First-principles data

formula, space group, theory, result, expt.
tetragonal strontium palladium silicide (SrPd2Si2), #139, r2SCAN, resistivity ρa at T = 300 K 26 micro-ohm cm; electrical resistivity along the c axis at 300 K 19 micro-ohm cm, -
anti-ThCr2Si2-type Gd2BiO2, -, PBEsol, resistivity ρa at T = 300 K 36 micro-ohm cm; electrical resistivity along the c axis at 300 K 12000 micro-ohm cm, -
orthorhombic lanthanum manganese silicide (LaMnSi2), #63, PBEsol, resistivity ρa at T = 300 K 240 micro-ohm cm; resistivity ρb at T = 300 K 640 micro-ohm cm; electrical resistivity along the c axis at 300 K 180 micro-ohm cm, -
orthorhombic rhodium zinc boride (Rh7Zn5B3), #51, PBEsol, resistivity ρa at T = 300 K 19 micro-ohm cm; resistivity ρb at T = 300 K 8.2 micro-ohm cm; electrical resistivity along the c axis at 300 K 45 micro-ohm cm, -
tetragonal yttrium palladium arsenide (YPd5As), #123, r2SCAN, resistivity ρa at T = 300 K 25 micro-ohm cm; electrical resistivity along the c axis at 300 K 16 micro-ohm cm, -
hexagonal close-packed Re, -, r2SCAN, resistivity ρa at T = 300 K 17 micro-ohm cm; electrical resistivity along the c axis at 300 K 12 micro-ohm cm, "resistivity = 21.02 μΩ cm (hcp, single crystal, in the basal plane, 300 K), resistivity = 17.63 μΩ cm (hcp, single crystal, along c, 300 K)"
hexagonal niobium phosphide (NbP), #187, r2SCAN, resistivity ρa at T = 300 K 32 micro-ohm cm; electrical resistivity along the c axis at 300 K 14 micro-ohm cm, "NbP (non-centrosymmetric tetragonal, I41md): resistivity = 33 μΩ cm (single crystal, 300 K, electrical transport)"
hexagonal lanthanum rhodium germanide (LaRh6Ge4), #187, r2SCAN, resistivity ρa at T = 300 K 31 micro-ohm cm; electrical resistivity along the c axis at 300 K 23 micro-ohm cm, -
orthorhombic MgPd2 intermetallic, #62, r2SCAN, resistivity ρa at T = 300 K 4.1 micro-ohm cm; resistivity ρb at T = 300 K 7.4 micro-ohm cm; electrical resistivity along the c axis at 300 K 4.2 micro-ohm cm, -
orthorhombic ordered Zr0.25Ti0.75N, #65, r2SCAN, resistivity ρa at T = 300 K 21 micro-ohm cm; resistivity ρb at T = 300 K 20 micro-ohm cm; electrical resistivity along the c axis at 300 K 22 micro-ohm cm, -
rhombohedral Cu6Zn intermetallic, #148, r2SCAN, resistivity ρa at T = 300 K 2.3 micro-ohm cm; electrical resistivity along the c axis at 300 K 2.4 micro-ohm cm, -
Ti2CN, P4/mmm, r2SCAN, resistivity ρa at T = 300 K 16 micro-ohm cm; electrical resistivity along the c axis at 300 K 14 micro-ohm cm, -
tetragonal Fe3Co4 intermetallic, #139, PBEsol, resistivity ρa at T = 300 K 2.4 micro-ohm cm; electrical resistivity along the c axis at 300 K 2.3 micro-ohm cm, -
tetragonal strontium platinum silicide (SrPtSi3), #107, r2SCAN, resistivity ρa at T = 300 K 21 micro-ohm cm; electrical resistivity along the c axis at 300 K 30 micro-ohm cm, -
NdIrGe, Pnma, r2SCAN, resistivity ρa at T = 300 K 58 micro-ohm cm; resistivity ρb at T = 300 K 44 micro-ohm cm; electrical resistivity along the c axis at 300 K 71 micro-ohm cm, -
hexagonal YPdZn intermetallic, #189, r2SCAN, resistivity ρa at T = 300 K 75 micro-ohm cm; electrical resistivity along the c axis at 300 K 38 micro-ohm cm, -
tetragonal TiPt8 intermetallic, #139, PBEsol+SOC, resistivity ρa at T = 300 K 18 micro-ohm cm; electrical resistivity along the c axis at 300 K 15 micro-ohm cm, -
orthorhombic Co3Ir intermetallic, #25, PBEsol, resistivity ρa at T = 300 K 14 micro-ohm cm; resistivity ρb at T = 300 K 18 micro-ohm cm; electrical resistivity along the c axis at 300 K 21 micro-ohm cm, -
hexagonal strontium yttrium platinum arsenide (SrYPt2As2), #194, PBEsol+SOC, resistivity ρa at T = 300 K 28 micro-ohm cm; electrical resistivity along the c axis at 300 K 180 micro-ohm cm, -
C16 CuAl2, -, r2SCAN, resistivity ρa at T = 300 K 5.7 micro-ohm cm; electrical resistivity along the c axis at 300 K 5.4 micro-ohm cm, "resistivity = 6 μΩ cm, resistivity = 8 μΩ cm (body-centered tetragonal)"
orthorhombic Ru5PdAl6 intermetallic, #71, r2SCAN, resistivity ρa at T = 300 K 11 micro-ohm cm; resistivity ρb at T = 300 K 11 micro-ohm cm; electrical resistivity along the c axis at 300 K 16 micro-ohm cm, -
hexagonal tin niobium sulfide (SnNb3S6), #182, PBEsol+SOC, resistivity ρa at T = 300 K 38 micro-ohm cm; electrical resistivity along the c axis at 300 K 520 micro-ohm cm, -
orthorhombic MnNi4 intermetallic, #71, PBEsol, resistivity ρa at T = 300 K 18 micro-ohm cm; resistivity ρb at T = 300 K 28 micro-ohm cm; electrical resistivity along the c axis at 300 K 39 micro-ohm cm, -
trigonal vanadium carbide (V2C), #164, r2SCAN, resistivity ρa at T = 300 K 26 micro-ohm cm; electrical resistivity along the c axis at 300 K 21 micro-ohm cm, -